Calculated properties

* tetragonal ordered InP0.5As0.5 [P-4m2, tetragonal], uniaxial strain ε = +2.25% along [001]: PET-OMat-S (machine-learned potential) (remark: without LO-TO splitting) highest optical phonon frequency at Γ 279 cm^-1
* hexagonal Mg3YSi2 [P6/mmm, hexagonal]: PET-OMat-S (machine-learned potential) lowest optical phonon frequency at Γ (imaginary shown as negative) 57.09 cm^-1
* hexagonal LiK5S3 [P-62m, hexagonal]: PET-MAD-S 1.6+D3(BJ) (machine-learned potential) (remark: without LO-TO splitting) highest optical phonon frequency at Γ 428 cm^-1
* orthorhombic TaWHf2O8 [Cmmm, orthorhombic], -1% (001) biaxial strain: LDA DOS within ~0.4 eV of EF 0.514 states/eV per atom, ΔE vs. the undeformed cell 2.808 meV atom⁻¹, ⟨σ∥⟩ (tension positive) -3.575 GPa
* orthorhombic Mo7ZrSi8 [Pmmm, orthorhombic]: GGA-PBEsol calculated bandgap 0.00 eV
* tetragonal InRbH4 [I-4m2, tetragonal]: GGA-PBE ΔEf -0.02 eV/atom
* tetrataenite (NiFe): GGA-PBEsol DOS within ~0.2 eV of EF 0.640 states/eV per atom, mean magnitude of the group velocity on the Fermi surface 4.585 10⁵ m/s, spin polarization near the Fermi level -30.22 %, maximum atom-resolved spin moment 2.533 μ_B [lab value: NiFe (alloy, Fm-3m): ordered moment = 2.6 μB (for Fe, neutron diffuse scattering)]
* body-centered cubic elemental rubidium: revPBE DOS within ~0.2 eV of EF 0.918 states/eV per atom, mean magnitude of the group velocity on the Fermi surface 7.457 10⁵ m/s, isotropic shear modulus μ (Hill approximation) 0.80 GPa, VRH Young's modulus 2.16 GPa, elastic tensor component C11 2.65 GPa, elastic tensor component C12 2.23 GPa [lab value: shear modulus = 0.91 GPa (bcc, 298 K), Young's modulus = 2.3 GPa, C11 = 2.96 GPa (single crystal, 298 K), C12 = 2.45 GPa (single crystal, 298 K)]
* tetragonal AlZn2Zr [P4/mmm, tetragonal], fixed ZrZn2Ga cell: GGA-PBEsol bulk elastic modulus 116 GPa
* monoclinic ordered Li2ZnSi0.5Ge0.5O4 [Pm, monoclinic]: MACE-MPA-0 (machine-learned potential) volume per atom 11.0 Å³ per atom
* tetragonal Ti2CaPbO6 [P4/mmm, tetragonal], pressurized to 8 GPa: HSEsol calculated Eg^dir 3.401 eV
* ScBa2TaO6 [P4/mmm], P4/mmm order with 67% unlike pairs: MACE-MPA-0 (machine-learned potential) isotropic shear modulus μ (Hill approximation) 91.72 GPa, VRH Young's modulus 227.0 GPa, highest Gamma-point phonon wavenumber of the calculated cell 776.4 cm^-1, relative energy E_rel (reference: Pmm2 ordering) -28.69 meV atom⁻¹, ν (Hill average) 0.237, speed of sound (longitudinal, polycrystalline) 6.227 km s⁻¹
* tetragonal Ti2LaLiO6 [I-42m, tetragonal], pressurized to 3 GPa: GGA-PBE cell parameter a 5.391 Å, cell length c 7.780 Å, ρ 4.959 g cm⁻³, avg. NN distance rNN 2.048 Å, shortest center-to-vertex distance in the Li coordination polyhedron 2.385 Å, d_max from Li to its first coordination shell 2.695 Å
* ZrS2 [P-3m1]: LDA calculated Eg^dir 1.293 eV
* monoclinic ordered Cd0.5Zn0.5O [Cm, monoclinic]: r²SCAN calculated Eg^dir 0.436 eV
* tetragonal AgCr3N [P-4m2, tetragonal]: GGA-PBE net magnetic moment μ 0.00 Bohr magnetons per atom
* CuH [P63mc], -1% biaxial strain in the (10-10) plane: GGA-PBEsol ΔE vs. the undeformed cell 0.829 meV atom⁻¹, ⟨σ∥⟩ (tension positive) -1.465 GPa
* monoclinic BiSn2Ni3Cu [Cm, monoclinic]: PET-OMat-S (machine-learned potential) isotropic shear modulus μ (Hill approximation) 30.35 GPa, VRH Young's modulus 82.36 GPa, ν (Hill average) 0.357, speed of sound (longitudinal, polycrystalline) 3.830 km s⁻¹, transverse elastic wave velocity in the polycrystal 1.808 km s⁻¹, Debye temperature (elastic) 233.2 K
* δ-tungsten mononitride, +1% (0001) biaxial strain: GGA-PBE cell parameter a 2.896 Å, cell length c 2.891 Å, ρ 15.64 g cm⁻³, avg. NN distance rNN 2.210 Å, shortest center-to-vertex distance in the W coordination polyhedron 2.210 Å, d_max from W to its first coordination shell 2.210 Å [lab value: unstrained WN (delta, hexagonal, P-6m2): a = 2.893, c = 2.826 Å; unstrained WN (hexagonal, P-6m2): density = 15940 kg/m³, or 15.94 g/cm³]
* KLuSn2O6 [P4/mmm]: GGA-PBEsol ΔEf -2.10 eV/atom
* trigonal VWTa4C6 [P3m1, trigonal]: PET-OMAD-S (machine-learned potential) ΔEf -0.50 eV/atom
* rhombohedral Ti2Hf2C3N [R3m, rhombohedral]: GGA-PBE cell parameter a 3.176 Å, cell length c 30.88 Å, ρ 9.282 g cm⁻³, avg. NN distance rNN 2.215 Å, shortest center-to-vertex distance in the Ti coordination polyhedron 2.155 Å, d_max from Ti to its first coordination shell 2.252 Å
* tetragonal ordered W0.75Mo0.25O3 [P4, tetragonal], uniaxial strain ε = -2% along [001]: SevenNet-0 (machine-learned potential) volume per atom 14.3 Å³ per atom
* tetragonal GeInGaS4 [I-4m2, tetragonal]: r²SCAN DOS within ~0.2 eV of EF 0.157 states/eV per atom